At the SevenNet-0 (machine-learned potential) level, corundum-type gallia ((101̄0) plane strained biaxially by -1.2%) shows a mean atomic volume of 9.9 Å^3/atom. As measured, unstrained Ga2O3 (C2/m) has a volume of 10.44 Å³/atom (273 K, diffraction). According to vdW-DF3-opt1, CsRb2K3TeS2Se3 [P1] has an electron effective mass m* of 0.36 mₑ. At the r²SCAN level, palmierite-type Nb₂Ba₃O₈ ((101̄0) plane strained biaxially by -3%) (remark: doubtful: two programs disagree under PBEsol) shows a minimum first-shell distance around Ba of 2.494 angstrom. According to r²SCAN, gallium aluminum nitride (GaAl₇N₈) [Cmmm, #65] ((001) plane strained biaxially by -1%) has a mean atomic volume of 8.2 Å^3/atom. According to MACE-MPA-0 (machine-learned potential), Al₃GaN₂P₂ [P3m1, #156] (ε_biax = +4.5% in the (0001) plane, all other strains zero) has a strain energy E_s of 38.77 meV per atom and a ⟨σ_∥⟩ (tension positive) of 8.227 GPa. At the AM05 level, magnesium platinum silicide (MgPt₂Si₂) [C2/m, #12] shows an electronic DOS in a window of about ±0.2 eV centered on the Fermi energy of 0.274 states/eV per atom. At the HSE level, hafnium silicide (Hf₃Si) [I4/mmm, #139] shows an electronic DOS in a window of about ±0.2 eV centered on the Fermi energy of 0.425 states/eV per atom and an average v_F of 5.237 10⁵ m/s. At the PET-OMat-S (machine-learned potential) level, intermetallic WAg₂Cu [I4/mmm, #139] shows a mean atomic volume of 15.7 Å^3/atom.